DFT results

With the study of a defect (r2SCAN+rVV10, against HSE06's band edges), we obtain for interstitial I in MgIn2SnAs4 (I-42m) a defect formation energy at mid-gap under the most favorable growth conditions of 3.18 eV and a ΔE_f of the interstitial (E_F at mid-gap, μ of the pure element) of 2.04 eV.
Calculations on hexagonal Zr10Si3Sb3H (P-62m, #189) (spin-restricted) with r2SCAN yield an enthalpy of formation of -0.8 eV per atom.
With RPBE, we obtain for tetragonal Cu2CdGeSe4(001) (remark: relaxed again to a volume 9% larger than its try's) a RPBE-calculated hydrogen adsorption energy ΔE_H* of 0.89 eV, an energy of adsorption of OH (GGA-RPBE) of 1.36 eV and a RPBE ΔΔE_ads (H − OH) of -0.47 eV.
With r2SCAN, we obtain for hexagonal Ti5Ga3 (P63/mcm, #193) a maximum on-site magnetic moment of 0.47 Bohr magnetons, a μ_0M of 0.16 T, an absolute spin polarisation at the Fermi level of 44 % and an E(lowest non-FM order) − E(FM) of 7 meV per magnetic atom.
With HSE06, we obtain for brannerite CdV2O6 a calculated minimum direct energy gap of 3.68 eV and a calculated E_g^SOC of 3.61 eV.
With HSE06, we obtain for AlSiTe3 (P-31m) a calculated minimum direct energy gap of 1.91 eV and a calculated E_g^SOC of 1.56 eV.
Calculations on orthorhombic FeCo5 (Cmmm, #65) with r2SCAN yield an atomic volume of 11 A^3/atom.
With HSE06, we obtain for LiNbO2 (P63/mmc) a calculated minimum direct energy gap of 2.41 eV and a calculated E_g^SOC of 2.34 eV.
With the study of adsorption in HSE06+D4 (starting from r2SCAN's structures), we obtain for chalcopyrite CuAlS2(110) (I-42d, #122) an E_ads(H) from HSE06+D4 of 0.86 eV.
Calculations on a substitutional lithium impurity at the indium site (Li(In)) in InP with the study of a defect in DD-RSH-CAM (with r2SCAN+rVV10's lattice and size correction) yield a deepest defect level from the nearest band edge (DD-RSH-CAM) of 0.59 eV.
With r2SCAN, we obtain for tetragonal Ta2Cu(211) (I4/mcm, #140) an electron work function of 4.5 eV.
Experimentally, Ni4B3 (C2/c) has a density of 7.43 g/cm³ (monoclinic, theoretical density). With r2SCAN, we obtain for Ni4B3 (C2/c) a crystal density of 7.60 g/cm³, an energy relative to competing phases of -16 meV per atom, a cohesion energy of 5.59 eV per atom and a density of states at the Fermi level of 0.39 per eV per atom.
With r2SCAN, we obtain for trigonal MgNb2Ru3 (P-3m1, #164) a crystal density of 9.27 g/cm³, an energy relative to competing phases of -53 meV per atom, a cohesion energy of 5.98 eV per atom and a density of states at the Fermi level of 0.17 per eV per atom.
With r2SCAN+rVV10, we obtain for tetragonal TlSn2Br5(001) (I4/mcm, #140) a ΔE_ads(CO) with the XC functional of this run of -0.17 eV.
In the lab, Li3BN2 (P42/mnm) shows a volume of 9.45 Å³/atom (diffraction). Calculations on alpha-Li3BN2 with r2SCAN+rVV10 yield an atomic volume of 9 A^3/atom.
Measurements on HfSi (Pnma) find a density of 10.28 g/cm³ (X-ray). Calculations on orthorhombic HfSi (Cmcm, #63) with r2SCAN yield a crystal density of 10.17 g/cm³, an energy relative to competing phases of -81 meV per atom, a cohesion energy of 6.37 eV per atom and a density of states at the Fermi level of 0.22 per eV per atom.
Calculations on tetragonal SrMg9Ag2 (I41/amd, #141) with r2SCAN yield a magnetization M of 0.0 μB per atom.
Calculations on rhombohedral Fe3Si2 (R-3m, #166) with r2SCAN yield an enthalpy of formation of -0.2 eV per atom.
With r2SCAN, we obtain for orthorhombic Pd3Ag4(017) (Immm, #71) an electron work function of 4.7 eV.
With r2SCAN, we obtain for tetragonal Sc2VPd9 (P4/mmm, #123) a maximum on-site magnetic moment of 1.61 Bohr magnetons, a μ_0M of 0.00 T, an absolute spin polarisation at the Fermi level of 0.00 % and an E(lowest non-FM order) − E(FM) of -64 meV per magnetic atom.
Calculations on monoclinic Ca2CoMoO6 (C2/m, #12) with r2SCAN+U yield a shear modulus G of 65 GPa and a Young's modulus of 171 GPa.
With r2SCAN, we obtain for Mg2PN3 (Cmc21) a shear modulus G of 94 GPa and a Young's modulus of 237 GPa.
Calculations on the (10-11) surface of Zr2AlC MAX phase (P63/mmc) with LDA yield a surface energy of 2.1 J/m².
Calculations on trigonal Hf2Ti3N4 (P-3m1, #164) with revTPSS yield an atomic volume of 11 A^3/atom.
With HSE06, we obtain for tetragonal ordered Ca7Cd0.5Zn0.5O8 (P4mm, #99) a calculated E_g^SOC of 4.47 eV, a crystal density of 3.82 g/cm³ and an energy relative to competing phases of 23 meV per atom.
With r2SCAN, we obtain for the (011) surface of Y2Sc3Pd4Si6 (Immm) a surface energy of 1.4 J/m².
With r2SCAN, we obtain for Pd3Tl2S2 (R-3m) a magnetization M of 0.0 μB per atom.
Calculations on orthorhombic Hf2NbAl (Cmcm, #63) with r2SCAN yield a magnetization M of 0.0 μB per atom.
Calculations on Sr3Pb2MgO8 (Pm) with r2SCAN yield a crystal density of 6.59 g/cm³, an energy relative to competing phases of 79 meV per atom and a cohesion energy of 4.69 eV per atom.
In experiments on Ta5Si3 (I4/mcm), the density is 13.06 g/cm³ (X-ray). Calculations on tetragonal Ta5Si3 with r2SCAN yield a crystal density of 13.01 g/cm³, an energy relative to competing phases of 53 meV per atom, a cohesion energy of 7.34 eV per atom and a density of states at the Fermi level of 0.42 per eV per atom.
Calculations on the (01-17) surface of Ta3C2 (P-3m1) with RPBE yield a RPBE-calculated hydrogen adsorption energy ΔE_H* of -1.103 eV.
Calculations on orthorhombic ordered CdTe0.8S0.2(100) (Imm2, #44) with r2SCAN+rVV10 yield a surface energy of 0.4 J/m².